Simulation summary

Compound, Symmetry, System, Theory, Remark, Result, experiment
ZnNiPdCu, F-43m, -, r2SCAN+rVV10, -, Fermi velocity averaged over the Fermi surface 7.572 10⁵ m/s, -
ZrTiGe2, R-3m, -, revTPSS, doubtful, Fermi velocity averaged over the Fermi surface 3.818 10⁵ m/s, -
Ge2Si, I4/mmm, -, DFT (LDA), -, Fermi velocity averaged over the Fermi surface 11.08 10⁵ m/s, -
simple cubic arsenic, -, -, DFT-PBEsol, doubtful, Fermi velocity averaged over the Fermi surface 16.76 10⁵ m/s; modulus of rigidity (Hill average) 37.20 GPa; Young's modulus (Voigt–Reuss–Hill average) 97.68 GPa; C11 211.2 GPa; C12 24.98 GPa; C44 17.88 GPa, As (R-3m): Young's modulus = 75.8 GPa
PdAu2Sn, P3m1, at 8 GPa, DFT (r2SCAN), doubtful, Fermi velocity averaged over the Fermi surface 7.588 10⁵ m/s, -
indium bismuthide (InBi), P4/nmm, -, DFT (LDA), -, Fermi velocity averaged over the Fermi surface 6.828 10⁵ m/s, -
WHfSbP, Imm2, -, DFT-PBE, -, Fermi velocity averaged over the Fermi surface 4.255 10⁵ m/s, -
rock-salt cadmium selenide, -, -, DFT-PBE, -, Fermi velocity averaged over the Fermi surface 4.190 10⁵ m/s; modulus of rigidity (Hill average) 27.52 GPa; Young's modulus (Voigt–Reuss–Hill average) 71.82 GPa; total energy with respect to the P3221 structure 42.68 meV atom⁻¹, "CdSe (P63mc): shear modulus = 15.29 GPa (polycrystal, 295 K, from pulse-echo speeds of sound), Young's modulus = 42 GPa"
HfVN2, P-6m2, -, DFT-PBEsol, doubtful, Fermi velocity averaged over the Fermi surface 3.342 10⁵ m/s, -
OsMnVZr, F-43m, -, PBE+rVV10L, -, Fermi velocity averaged over the Fermi surface 3.718 10⁵ m/s, -
SiGe, P63/mmc, -, DFT (r2SCAN), -, Fermi velocity averaged over the Fermi surface 12.16 10⁵ m/s, -
B2 CuPd, Pm-3m, -, WC, -, Fermi velocity averaged over the Fermi surface 3.736 10⁵ m/s; directionally averaged bare plasma frequency 5.966 eV; ρ × λ (directional average) 8.609 10⁻¹⁶ Ω m², -